Simulation summary

At the PBE level, a freestanding sheet of GeBi2Te4 (+3% equibiaxial in-plane strain) (remark: doubtful) shows a CBM depth below vacuum of 4.7 eV. According to MACE-MPA-0 (machine-learned potential), Zr2SiN3 [P-3m1] has a lowest ω_opt(Γ) (< 0 if imaginary) of 125.0 1/cm. According to PBEsol, Cd2HfTiO6 [R3] ((0001) biaxial strain, ε = +2%) has a strain perpendicular to the (0001) plane of -2.224 %. According to MACE-MPA-0 (machine-learned potential), SnSiSb2 [P4/mmm] has a mean atomic volume of 24 Å³/atom. According to r2SCAN, Ag2Cu2In3Sn [Pmm2] has an electronic density of states near the Fermi level (within about 0.2 eV) of 0.298 states/eV per atom. According to SCAN, ScGaB2N4 [P-42m] has a mean atomic volume of 9 Å³/atom. At the LDA level, WMoS2Se2 [P3m1] (+1% (0001) biaxial strain, out-of-plane dimension fixed) (remark: doubtful: the k-points may have missed a band edge, or a crossing of bands) shows a theoretical energy band gap of 0.7 eV. When WMoS2Se2 (alloy, P63/mmc) is measured, the optical gap is 1.74 eV (nanostructure, UV-Vis absorbance). At the PBEsol level, MnFeCo4Ni2 [P3m1] ((0001) biaxial strain, ε = -1%) shows a net magnetization of 1.0 μB per atom. According to HSE06@PBE, HfZrO4 [Pmmn] has a theoretical E_g^dir of 6.270 eV. According to PET-OMat-S (machine-learned potential), In4PAs2Sb [Pmm2] ((001) biaxial strain, ε = +1.2%) has a strain energy per atom of 1.729 meV/atom and an average in-plane normal stress (+ tensile, − compressive) of 0.755 GPa. At the r2SCAN level, TaNb4C5 [P-6m2] (on the lattice of TaNb4N5) shows an electronic density of states near the Fermi level (within about 0.2 eV) of 0.704 states/eV per atom. At the GLLB-SC level, Sn3SiO8 [Cmmm] (+3% uniaxial strain along [001]) shows a m_h* (harmonic average over directions) of 1.953 m₀. At the rigid-ion Morse (force field) level, Mg4GeSnO8 [P3m1] shows a lowest ω_opt(Γ) (< 0 if imaginary) of -98.83 1/cm. According to LDA, ZnSiN2 [P-6m2] (remark: doubtful: it includes the strain energy of another functional's geometry) has a ΔH_f of 0.2 eV atom⁻¹. At the MACE-MPA-0 (machine-learned potential) level, MnFePd3Ni3 [P4mm] shows a B_0 of 164 GPa. At the r2SCAN level, ordered SnSe0.5Te0.5 [R-3m] shows a mean atomic volume of 30 Å³/atom.